{"compound": "ZnIn5", "space_group": "R32", "system": "-0.5% equibiaxial strain in (0001)", "method": "PBEsol", "density of states within about 0.2 eV of the Fermi level [states/eV per atom]": 0.443, "mean in-plane stress, positive in tension [GPa]": -0.389}
{"compound": "Mg4ZnCdO6", "space_group": "Pm", "system": "+0.5% equibiaxial strain in (001)", "method": "MACE-MPA-0 (machine-learned potential)", "volume [Å³ per atom]": 10}
{"compound": "CuPt-ordered In2SbAs", "system": "-1.2% equibiaxial strain in (0001)", "method": "r2SCAN", "remark": "doubtful", "density of states within about 0.2 eV of the Fermi level [states/eV per atom]": 0.016}
{"compound": "Nb2CP", "space_group": "Pmc21", "system": "at 4.5 GPa", "method": "PBEsol", "volume [Å³ per atom]": 13}
{"compound": "rhombohedral germanium(II) telluride", "system": "[11-20] axis strained by +1.5%, remaining dimensions unchanged", "method": "PET-MAD-S 1.6 (machine-learned potential)", "lowest optical phonon at the zone centre (negative if imaginary) [cm⁻¹]": 105.8}
{"compound": "ZrN", "space_group": "P63/mmc", "system": "+1% uniaxial strain along [0001]", "method": "r2SCAN", "volume [Å³ per atom]": 12, "expt.": "unstrained ZrN (Fm-3m): volume = 11.99 Å³/atom (diffraction)"}
{"compound": "cubic perovskite BiAlO3", "space_group": "Pm-3m", "method": "MACE-MPA-0 (machine-learned potential)", "volume [Å³ per atom]": 11}
{"compound": "Sr2HfSnO6", "space_group": "P4/mmm", "method": "PBE", "volume [Å³ per atom]": 14}
{"compound": "GeTiO4", "space_group": "P312", "system": "-1% equibiaxial strain in (0001)", "method": "rigid-ion Morse (force field)", "remark": "doubtful", "energy relative to the unstrained cell [meV/atom]": 2.346, "mean in-plane stress, positive in tension [GPa]": -1.713}
{"compound": "Fe3AuAlB7", "space_group": "Pm", "method": "PET-OMat-S (machine-learned potential)", "remark": "without LO-TO splitting", "highest zone-center phonon [cm⁻¹]": 829}
{"compound": "HfTi7Si8", "space_group": "Fmmm", "method": "PBEsol", "density of states within about 0.4 eV of the Fermi level [states/eV per atom]": 0.587}
{"compound": "GaAlO3", "space_group": "R3", "system": "+3% biaxial strain in the (0001) plane", "method": "PBEsol", "strain normal to the (0001) plane [%]": -1.732}
{"compound": "BaCl2", "space_group": "Pnma", "method": "LDA", "electron effective mass [electron masses]": 0.69}
{"compound": "tetrataenite (NiFe)", "system": "(001) in-plane biaxial strain of +1%, no out-of-plane cell relaxation", "method": "EAM (force field)", "remark": "without LO-TO splitting", "highest zone-center phonon [cm⁻¹]": 285}
{"compound": "Zn4Te3S", "space_group": "P-43m", "system": "-2.4% equibiaxial strain in (001)", "method": "PBEsol", "remark": "without LO-TO splitting", "highest zone-center phonon [cm⁻¹]": 272}
{"compound": "YFO (YFeO3)", "space_group": "Pm-3m", "method": "PBE", "magnetic moment [μB per atom]": 0.5}
{"compound": "Ba2CaWO6", "space_group": "I4/m", "system": "-4.5% biaxial strain in the (110) plane", "method": "LDA", "remark": "doubtful", "hole mass (harmonic mean over directions) [m_e]": 2.592}
{"compound": "InTl2GaSe4", "space_group": "P2/m", "system": "+0.5% equibiaxial strain in (001)", "method": "PBEsol", "energy relative to the unstrained cell [meV/atom]": 0.252, "mean in-plane stress, positive in tension [GPa]": 0.444}
{"compound": "LaScB4C4", "space_group": "P4/m", "method": "MACE-MPA-0 (machine-learned potential)", "elastic constant C11 [GPa]": 506.2, "elastic constant C12 [GPa]": 276.3, "elastic constant C13 [GPa]": 72.80, "elastic constant C33 [GPa]": 227.9, "elastic constant C44 [GPa]": -5.75}
{"compound": "GaB3N2P2", "space_group": "Pmm2", "method": "rVV10", "electron effective mass [electron masses]": 0.51}
{"compound": "magnesium difluoride (MgF2)", "space_group": "P6222", "method": "PBE0@PBE", "theoretical band gap [eV]": 9.4, "expt.": "MgF2 (P42/mnm): band gap = 12.0 eV"}
{"compound": "VFe2Al", "space_group": "Fm-3m", "system": "-2% biaxial strain in the (110) plane", "method": "WC", "energy relative to the unstrained cell [meV/atom]": 15.91, "mean in-plane stress, positive in tension [GPa]": -10.86}
{"compound": "Co3Pt2Ni3", "space_group": "P4mm", "method": "MACE-MPA-0 (machine-learned potential)", "shear modulus (Hill average) [GPa]": 106.3, "Young's modulus (Hill average) [GPa]": 273.3, "elastic constant C11 [GPa]": 319.3, "elastic constant C12 [GPa]": 157.0, "elastic constant C13 [GPa]": 163.9, "elastic constant C33 [GPa]": 299.7}
{"compound": "Pt3NiGeSi3", "space_group": "Pm", "system": "+1% [001] uniaxial strain", "method": "r2SCAN", "volume [Å³ per atom]": 15}
{"compound": "KGdCr2O6", "space_group": "P4/mmm", "system": "-3% equibiaxial strain in (001)", "method": "PBE", "volume [Å³ per atom]": 11}
{"compound": "CrOF", "system": "freestanding sheet", "method": "PBEsol", "hole mass (harmonic mean over directions) [m_e]": 0.647, "largest spin moment on one atom [μB]": 2.385}
{"compound": "Rb4VS4", "space_group": "P-43m", "system": "-2% equibiaxial strain in (110)", "method": "PBE", "density [g/cm³]": 2.933, "mean distance to the nearest neighbour [Å]": 2.720, "shortest distance from V to its first shell of neighbours [Å]": 2.246, "longest distance from V to its first shell of neighbours [Å]": 2.246, "strain normal to the (110) plane [%]": 1.799}
{"compound": "MgCr2O4", "space_group": "I41/amd", "system": "+3% biaxial strain in the (001) plane, other dimensions held", "method": "PBEsol", "magnetic moment [μB per atom]": 0.0}
{"compound": "Ca2LaCP", "space_group": "P4mm", "system": "-0.75% equibiaxial strain in (001)", "method": "r2SCAN", "remark": "doubtful: the gap is so narrow that the bands may be crossed or inverted", "theoretical band gap [eV]": 0.0}
{"compound": "Ca2In2O5", "space_group": "I4/mmm", "method": "SevenNet-l3i5 (machine-learned potential)", "lowest optical phonon at the zone centre (negative if imaginary) [cm⁻¹]": -279.8}
{"compound": "BaSb2O6", "space_group": "P-31m", "system": "-1.2% biaxial strain in the (0001) plane", "method": "PBE", "volume [Å³ per atom]": 16, "expt.": "unstrained BaSb2O6 (P-31m): volume = 15.59 Å³/atom (294 K, diffraction)"}
{"compound": "niobium(III) nitride (NbN)", "space_group": "P-62m", "method": "PBE+SOC", "density of states within about 0.2 eV of the Fermi level [states/eV per atom]": 0.150}